DFT results

Tm3O4F (R-3m, no. 166) | DFT-r2SCAN | shear modulus G: 62 GPa | modulus of elasticity: 165 GPa
L21 Co2FeGa | DFT-r2SCAN | bulk modulus: 203 GPa
Mg5ZnSb4 (P3m1), temperature: 300, bands: hse06, doping: 19 | Boltzmann transport in two models of scattering (r2SCAN's bands fitted to HSE06's, with spin-orbit coupling) | two-signed Seebeck coefficient at 300 K: 24 uV/K
MgTe2 (magnesium ditelluride) (Pnnm, no. 58), (101) surface plane | DFT-r2SCAN | ionization potential: 5.4 eV
(221)-oriented Co7Ni8Ga surface (P4/mmm, no. 123) | DFT-r2SCAN | workfunction: 5.0 eV
Cu2MgO4 (Pca21, no. 29) | Meep, on r2SCAN with the gap of HSE06 | WGP extinction ratio at 365 nm: 23.6 dB | TM transmittance of the wire-grid polarizer at 365 nm: 68 %
half-Heusler MnNiSb | DFT-r2SCAN | largest local moment: 3.88 μ_B | saturation magnetisation μ_0M_s: 0.93 T | abs(P(E_F)): 56 % | energy change from FM to the most stable non-FM ordering: 162 meV per magnetic atom; vs observed: ordered moment 3.79 μB (for Mn, 15 K, polarized neutron scattering), saturation magnetisation 0.842 T (C1_b half-Heusler)
TlTe (Fm-3m), (210) surface | r2SCAN+rVV10 | workfunction: 4.9 eV
bixbyite diindium trioxide (Ia-3, no. 206) | DFT-r2SCAN | bulk modulus: 169 GPa; vs observed: bulk modulus 184 GPa (powder, synchrotron XRD in diamond anvil cell at room temperature)
Ba3Pd2S (Cmmm, no. 65) | DFT-r2SCAN | mean atomic volume: 32 Å^3/atom
SrCa3Ga2Si6 (P3m1, no. 156) | DFT-r2SCAN | total magnetic moment per atom: 0.0 μ_B/atom
As2Te2Se (P21/c, no. 14) | r2SCAN+rVV10 | mean atomic volume: 29 Å^3/atom
MgAl2O4 (magnesium aluminium oxide) (I-42d, no. 122) | DFT-r2SCAN | total magnetic moment per atom: 0.0 μ_B/atom
MnNiSn (Cmcm) | Meep, on r2SCAN | dense L/S contrast of the mask: 93.4 % | reticle-induced offset in best focus between two pitches: 8.1 nm
AgCdAlTeSe2 (C2221) | DFT-r2SCAN | bulk modulus: 50 GPa
XeF2 (I4/mmm) | DFT-HSE06 | calculated minimum direct band gap: 4.33 eV
ZrNb2V2O6 (Cmcm) | r2SCAN+U | bulk modulus: 189 GPa
BaPbMnReO6 (Imm2, no. 44) | DFT-r2SCAN | bulk modulus: 95 GPa
B-ditantalum pentoxide | r2SCANh (remark: without LO-TO splitting) | ω_max(Γ): 974 1/cm
(10-11)-oriented MgTaN2 surface (P63/mmc, no. 194) | DFT-r2SCAN | surface energy σ: 2.1 J/m2
LiAgIn2Te4 (Pc, no. 7) | DFT-r2SCAN | r2SCAN Boltzmann-transport lattice thermal conductivity κ_l along the best-conducting direction at 300 K: 1.92 W/(m K)
LiLuF4 (I41/amd) | r2SCAN, of the electrons alone, at long wavelengths | birefringence Δn: 0.022 | refr. index: 1.471; vs observed: LiLuF4 (I41/a): refractive index 1.46 (single crystal, at 1000 nm, in the basal plane)
ScC (R-3c) | DFT-r2SCAN | formation energy: -0.5 eV atom⁻¹
ZnHf4Se8 (Pmma) | r2SCAN+rVV10 | mean atomic volume: 24 Å^3/atom